- Rb5TlSe4 (Pmmn): r2SCAN+rVV10 atomic volume 42.5 Å³ per atom
- ZrAl2O5 (Cmcm): r2SCAN meta-GGA atomic volume 11.2 Å³ per atom
- SnIn2Te (I-42d): r2SCAN+rVV10 atomic volume 36.0 Å³ per atom
- YNaCs2Br6 (I4/m): r2SCAN+rVV10 atomic volume 35.2 Å³ per atom; vs observed: YNaCs2Br6 (Fm-3m): volume = 36.12 Å³/atom (diffraction)
- BaMg11Al (C2/m): r2SCAN meta-GGA atomic volume 24.6 Å³ per atom
- AgSrSb (P63/mmc): r2SCAN meta-GGA atomic volume 28.6 Å³ per atom; vs observed: volume = 27.93 Å³/atom (diffraction)
- Pt3P2S8 (P-3m1): r2SCAN meta-GGA atomic volume 25.2 Å³ per atom
- NaCl-type gadolinium bismuthide: r2SCAN meta-GGA atomic volume 32.5 Å³ per atom
- Co3FeB4 (Pm): r2SCAN meta-GGA atomic volume 7.7 Å³ per atom
- CoSi3P3 (P21): r2SCAN+rVV10 atomic volume 15.2 Å³ per atom
- ZrGeTe4 (Cmc21): r2SCAN+D4 atomic volume 30.4 Å³ per atom; vs observed: volume = 29.04 Å³/atom (150 K, diffraction)
- scandium(III) telluride (Sc2Te3) (Fddd): r2SCAN meta-GGA atomic volume 30.4 Å³ per atom; vs observed: volume = 29.41 Å³/atom (298 K, diffraction)
- MnCu2Te2 (R-3m): r2SCAN meta-GGA atomic volume 21.4 Å³ per atom
- FeMnSi2 (P21): r2SCAN meta-GGA atomic volume 11.4 Å³ per atom
- IrY3O6 (R-3): PBE0 atomic volume 13.7 Å³ per atom
- LiZnBO3 (Cc): r2SCAN meta-GGA atomic volume 9.8 Å³ per atom